Simulation summary

DFT (PBEsol) gives the (110) facet of Heusler MnNi2Sb (space group Fm-3m, No. 225) (8.4 Å film) a theoretical bandgap energy of 0.0 eV.
DFT (r2SCAN) gives RbO3I (space group R3m, No. 160) a theoretical bandgap energy of 3.2 eV. In experiments on it, the band gap is 4.0 eV (powder).
PBEsol+D3(BJ) gives chalcopyrite BeSnAs2 (space group I-42d, No. 122) a theoretical bandgap energy of 0.7 eV.
PBE0 predicts that ZnCd2S3 (space group Cmc2_1, No. 36) has a theoretical bandgap energy of 3.2 eV.
HSE06@PBE predicts that a 2D slab of InTe (space group P6_3/mmc, No. 194) (1 layer) has a theoretical bandgap energy of 2.2 eV. Experimentally, InTe (P63/mmc) has a band gap of 1.8 eV (film, 2 layers, scanning tunnelling spectroscopy).
HSE06@PBE gives the (110) facet of fergusonite YNbO4 (space group C2/c, No. 15) (14.4 Å film) a theoretical bandgap energy of 5.5 eV. In the lab, bulk YNbO4 (monoclinic fergusonite, C2/c) shows a band gap of 4.55 eV (powder, UV-vis diffuse reflectance).
DFT (LDA) predicts that the (010) surface of orthorhombic InS (space group Pnnm) (16.0 Å film) has a theoretical bandgap energy of 0.0 eV. When bulk InS (orthorhombic, Pnnm) is measured, the band gap is 2.11 eV (single crystal, 10 K, optical absorption).
hybrid DFT (HSE06) gives YAgTe2 (space group P-42_1m, No. 113) a theoretical bandgap energy of 1.6 eV.
SCAN predicts that the (11-20) facet of Pb4CdSTe4 (space group R3m, No. 160) (4.4 Å film) has a theoretical bandgap energy of 1.4 eV.
DFT (PBEsol) predicts that L12 YAl3 has a theoretical bandgap energy of 0.0 eV.
optB88-vdW predicts that the (010) facet of TaNb (space group Cmmm, No. 65) (18.5 Å film) has a theoretical bandgap energy of 0.0 eV.
PBE+D3(BJ) predicts that a 2D slab of WSeS (space group P-3m1, No. 164) (2 layers) has a theoretical bandgap energy of 1.4 eV. As measured, WSeS (P3m1) has an optical gap of 1.9 eV (film, 1 layer, 0 K, photoluminescence).